According to WC, cubic perovskite sodium niobate (at 8 GPa) has a volume of 12 Å³/atom. Experiment gives NaNbO3 (Pm-3m) at ambient pressure a volume of 12.24 Å³/atom (diffraction).
At the LDA level, S$_{2}$Sb$_{2}$Se (Immm) shows a volume of 26 Å³/atom.
According to MACE-MPA-0 (machine-learned potential), Hg$_{2}$U (P6/mmm) (+3.6% biaxial strain in the (0001) plane) has a volume of 24 Å³/atom. In the lab, unstrained Hg2U (P6/mmm) shows a volume of 23.00 Å³/atom (diffraction).
At the PET-OMat-S (machine-learned potential) level, defect chalcopyrite mercury gallium selenide (+1% uniaxial strain along [001]) shows a volume of 27 Å³/atom.
According to HSE06, Fe5Pt4Ni (P4/mmm) has a volume of 14 Å³/atom.
According to LDA, CuPt$_{2}$ (Fd-3m) has a volume of 16 Å³/atom.
According to PBEsol, FeGa$_{3}$ (iron trigallide) (P4$_{2}$/mnm) (+0.75% uniaxial strain along [100]) has a volume of 16 Å³/atom. In experiments on unstrained FeGa3 (P42/mnm), the volume is 16.12 Å³/atom (diffraction).
At the vdW-DF2 level, MnCo3 (P4/mmm) shows a volume of 12 Å³/atom.
At the PET-OMat-S (machine-learned potential) level, Ga$_{2}$STi$_{4}$ (C2/m) shows a volume of 16 Å³/atom.
At the r2SCAN level, ordered Hf$_{0.5}$Ti$_{0.5}$Ag$_{5}$ (I4/mmm) (-0.5% uniaxial strain along [001]) shows a volume of 18 Å³/atom.
At the PBEsol level, GeSi5 (P-3m1) shows a volume of 21 Å³/atom.
According to GFN1-xTB (tight binding), CNTi$_{2}$ (C2/m) has a volume of 10 Å³/atom.